{"compound": "V4CN3", "space_group": "Cmm2", "method": "GGA-PBEsol", "room-temperature resistivity [μΩ cm]": 23.4}
{"compound": "ordered Ta0.5Nb0.5As", "space_group": "Pc", "method": "PET-OMAD-S (machine-learned potential)", "average volume per atom [Å³/atom]": 17.1}
{"compound": "ZrZn6O8", "space_group": "Fm-3m", "method": "r2SCAN+D3(BJ)", "average volume per atom [Å³/atom]": 10.6}
{"compound": "CoMn2Ni", "space_group": "P4/mmm", "system": "on the lattice of CoPt2Ni", "method": "DFT-LDA", "magnetic moment per atom [μ_B/atom]": 1.54}
{"compound": "ordered Mg0.5Cd0.25Zn0.25O", "space_group": "P-4m2", "method": "r²SCAN", "lowest optical-branch frequency at the BZ center (negative for an imaginary mode) [1/cm]": 78.93, "average electronic part of the relative permittivity": 3.695, "directionally averaged long-wavelength refractive index": 1.922}
{"compound": "Cd6SeTe5", "space_group": "P3m1", "method": "GLLB-SC", "calculated energy gap [eV]": 1.05}
{"compound": "Au3Na2KSbAs", "space_group": "R3m", "method": "SOGGA", "remark": "without LO-TO splitting", "highest optical phonon frequency at Γ [1/cm]": 228}
{"compound": "MoTiGe2Si2", "space_group": "Amm2", "system": "-1% [001] uniaxial strain", "method": "SOGGA", "average volume per atom [Å³/atom]": 14.1}
{"compound": "GaSr3O", "space_group": "Pm-3m", "method": "TM", "DOS within ~0.2 eV of EF [states/eV per atom]": 0.990}
{"compound": "ordered Sc0.625Ga0.375N", "space_group": "R-3m", "method": "PET-MAD-S 1.6 (machine-learned potential)", "lowest optical-branch frequency at the BZ center (negative for an imaginary mode) [1/cm]": 65.87, "isotropic average of the lattice thermal conductivity tensor at 300 K [W m-1 K-1]": 8.003, "phonon thermal conductivity perpendicular to the c-axis at 300 K [W m-1 K-1]": 8.720, "c-axis κ_lat at 300 K [W m-1 K-1]": 6.568, "average lattice thermal conductivity of the isotopically pure crystal at 300 K [W m-1 K-1]": 8.028}
{"compound": "fluorite-type PtAl2", "space_group": "Fm-3m", "system": "-1.2% uniaxial strain along [001]", "method": "MEAM (force field)", "remark": "without LO-TO splitting", "highest optical phonon frequency at Γ [1/cm]": 426}
{"compound": "PtK2S2", "space_group": "Immm", "method": "HSE", "calculated smallest direct gap [eV]": 3.080}
{"compound": "hexagonal gallium mononitride", "system": "(11-20) biaxial strain, ε = +2%", "expt.": "unstrained GaN (P63mc): volume = 11.52 Å³/atom (diffraction)", "method": "GFN1-xTB (tight binding)", "average volume per atom [Å³/atom]": 13.3}
{"compound": "La3KCs2Te6", "space_group": "C2/m", "method": "r²SCAN", "average distance from the La site to its 6 nearest neighbors [angstrom]": 3.263}
{"compound": "Al3Ga4PAs6", "space_group": "R3m", "system": "+1.5% [0001] uniaxial strain", "method": "DD-r2SCANH", "calculated smallest direct gap [eV]": 1.803}
{"compound": "ordered ZnCl1.5Br0.5", "space_group": "Pmm2", "method": "r2SCAN+D3(BJ)", "length of lattice vector a [angstrom]": 3.696, "unit-cell parameter b [angstrom]": 3.741, "unit-cell parameter c [angstrom]": 10.80, "crystallographic density Dx [g/cm3]": 3.525, "mean nearest-neighbour distance [angstrom]": 2.300}